Computed values

orthorhombic SnCaO2Se (space group Amm2, #38), at a pressure of 10 GPa by GGA-PBE -> a 5.036 Å, ρ_calc 5.463 g/cc
orthorhombic RuSbAs (space group Pmn21, #31) by GGA-PBE -> a 3.123 Å, b lattice parameter 6.499 Å, c 5.751 Å, ρ_calc 8.470 g/cc, avg. NN distance rNN 2.535 Å, minimum first-shell distance around As 2.478 Å [lab value: RuSbAs (loellingite, Pnnm): density 8.45 g/cm³ (298 K)]
orthorhombic CSiO4 (space group Cmmm, #65) by GGA-PBE (remark: doubtful) -> a 6.238 Å
trigonal ordered GaP0.5As0.5 (space group P3m1, #156), +4.5% (0001) biaxial strain by r²SCAN -> a 4.107 Å, c 18.92 Å, ρ_calc 4.423 g/cc, avg. NN distance rNN 2.409 Å, minimum first-shell distance around Ga 2.363 Å, largest Ga–ligand distance in the first coordination shell 2.498 Å
rhombohedral Sc2InYO6 (space group R32, #155), at a pressure of 8 GPa by GGA-PBEsol -> a 5.500 Å, c 13.35 Å, ρ_calc 5.550 g/cc, avg. NN distance rNN 2.044 Å, minimum first-shell distance around Y 2.124 Å, largest Y–ligand distance in the first coordination shell 2.124 Å
monoclinic NiHfGeSi (space group Pm, #6), -2.4% (001) biaxial strain by GGA-PBE -> a 5.981 Å, b lattice parameter 2.994 Å, c 6.893 Å, ρ_calc 9.092 g/cc, avg. NN distance rNN 2.457 Å, minimum first-shell distance around Si 2.291 Å
monoclinic niobium diantimonide (space group C2/m, #12), -1.2% (010) biaxial strain by r²SCAN -> a 10.16 Å, b lattice parameter 3.708 Å, c 8.296 Å, ρ_calc 8.260 g/cc, avg. NN distance rNN 2.848 Å, minimum first-shell distance around Sb 2.785 Å [lab value: NbSb2 (C2/m): a = 10.237, b = 3.631, c = 8.331 Å (polycrystal, 295 K, X-ray diffraction, on the paper's own axes); unstrained NbSb2 (monoclinic, C2/m): density 8.22 g/cm³]
ZnCu2SnO4 (space group P4mm), at 6 GPa by rev-vdW-DF2 -> a 3.814 Å, c 6.624 Å, ρ_calc 6.465 g/cc, avg. NN distance rNN 1.988 Å, minimum first-shell distance around Cu 1.928 Å, largest Cu–ligand distance in the first coordination shell 1.935 Å